DFT results

| Compound | Space group | System | Method | Volume [Å³ per atom] | experiment |
|---|---|---|---|---|---|
| Li₂SbNbO₆ | R3 | - | PET-MAD-S 1.6 (machine-learned potential) | 10.4 | - |
| LaTi₂S₄I | P4/mmm | - | PBEsol | 25.6 | - |
| antifluorite magnesium stannide | Fm3̄m | - | PET-OMat-S (machine-learned potential) | 26.3 | volume = 25.73 Å³/atom (diffraction) |
| orthorhombic sodium hydroxide | - | - | r²SCAN+D4 | 10.2 | NaOH (P21/m): volume = 10.98 Å³/atom (diffraction) |
| Cu₃SbSe₄ | I4̄2m | +1% biaxial strain in the (001) plane | PBEsol | 22.3 | unstrained Cu3SbSe4 (I-42m): volume = 22.59 Å³/atom (diffraction) |
| CuAl₃ | P4/mmm | - | PBEsol | 14.7 | - |
| ZrTi₃O₈ | P2/m | - | SevenNet-0 (machine-learned potential) | 11.3 | - |
| Ti₂CuAl₃ | Cm | -1.5% biaxial strain in the (010) plane | PBE | 15.1 | - |
| In₄PAs₃ | Amm2 | - | GFN1-xTB (tight binding) | 27.7 | - |
| phosphorus trichloride (PCl₃) | R3̄ | at 1 GPa | r²SCAN+D3(BJ) | 26.2 | - |
| Ta₂NbSi₆ | C222 | -3% biaxial strain in the (001) plane | r2SCAN | 13.8 | - |
| vacancy-ordered double perovskite cesium tellurium chloride | Fm3̄m | -1% uniaxial strain along [110] | LDA | 28.6 | unstrained Cs2TeCl6 (Fm-3m): volume = 31.69 Å³/atom (diffraction) |